Calculated properties

Formula  Space group  System  Theory  Remark  Result  measured
orthorhombic BaCuLaSe3  Cmcm, no. 63  -  DFT-HSE06  -  calculated Eg (direct) 2.22 eV  -
Mg2HF3  C2/m  -  DFT-HSE06  -  calculated Eg (direct) 6.34 eV; ρ 2.20 g/cc; ΔE vs. competing phases 46 meV per atom  -
monoclinic Cs3CuNiO5  C2/m, no. 12  -  DFT-r2SCAN  -  enthalpy of formation -1.17 eV atom⁻¹  -
Li3BiO3  R-3  -  DFT-HSE06  -  calculated Eg (direct) 4.36 eV  -
tetragonal I4InLi  I-4, no. 82  -  r2SCAN+rVV10  -  V/N 39.8 Å³/atom  I4InLi (P21/c): volume 40.04 Å³/atom (diffraction)
LuOI  P4/nmm  -  DFT-r2SCAN  -  electronic contribution to the dielectric constant from r2SCAN 4.39  -
Rb13Fe4O17  P1  -  DFT-HSE06  -  magnetic moment 0.15 μB/atom  -
tetragonal Ni2SnSr5  I4/mcm, no. 140  -  DFT-r2SCAN  -  ρ 4.29 g/cc; ΔE vs. competing phases 91 meV per atom; cohesive energy per atom 2.90 eV atom⁻¹; density of states at the Fermi energy 0.49 per eV per atom  -
hexagonal HfInPt2  P63/mmc, no. 194  -  DFT-r2SCAN  -  bulk modulus 184 GPa  -
rhombohedral Cs3O16V7  R3m, no. 160  -  r2SCAN+U  -  ρ 3.36 g/cc; ΔE vs. competing phases 21 meV per atom  -
cubic PtRb2  Fm-3m, no. 225  -  DFT-HSE06  -  calculated Eg (direct) 2.36 eV  -
orthorhombic BrFe2N  Pna21, no. 33  -  r2SCAN+rVV10  -  enthalpy of formation -0.17 eV atom⁻¹  -
Na5Li2Mo3O10  C2/m  -  DFT-r2SCAN  the magnetic order is undecided  largest atomic magnetic moment 0.50 Bohr magnetons; saturation magnetisation μ_0M_s 0.00 T  -
rhombohedral perovskite CuLaO3  -  -  DFT-r2SCAN  -  ρ 7.24 g/cc; cohesive energy per atom 5.54 eV atom⁻¹  -
rhombohedral Ca4CoO5  R3m, no. 160  -  r2SCAN+U+rVV10  -  ρ 3.81 g/cc  -
tetragonal F6MoW  P4/mmm, no. 123  element: Mo  PBEsol+U+V (U and V by linear response)  -  maximum local magnetic moment (PBEsol+U+V) 1.70 Bohr magnetons  -
orthorhombic Au2BaGeSe4  I222, no. 23  -  r2SCAN+rVV10  -  magnetic moment 0.00 μB/atom  -
CuNi2(HPO4)2(OH)2  P21/c  -  DFT-r2SCAN  -  current spin polarization P (maximized over direction) 0.0 %; maximum altermagnetic splitting ΔE_max 0.00 eV; mean altermagnetic spin-splitting energy ⟨ΔE⟩ 0.000 eV; energy by which the lowest altermagnetic ordering is favored over its best non-AM competitor -0.2 meV per magnetic atom  -
rhombohedral Ag2BiS4Y  R-3m, no. 166  -  r2SCAN+rVV10  -  enthalpy of formation -0.94 eV atom⁻¹  -
orthorhombic Cs2HgPt  Cmcm, no. 63  -  DFT-PBE  -  V/N 39.2 Å³/atom  -
orthorhombic Cu2MgO3  Pmmn, no. 59  -  r2SCAN linear response, Monte Carlo  -  linear-response Néel temperature TN 184 K  Néel temperature 95 K
monoclinic NiO5PV  C2/c, no. 15  -  r2SCAN+U  -  ρ 4.20 g/cc  -
cubic O6Pb2TeZn  Fm-3m, no. 225  -  DFT-r2SCAN  -  ρ 9.11 g/cc; cohesive energy per atom 3.93 eV atom⁻¹  -
monoclinic BeFLiO4S  Cc, no. 9  -  DFT-HSE06  -  calculated Eg (direct) 8.63 eV; ρ 2.29 g/cc; ΔE vs. competing phases 21 meV per atom  -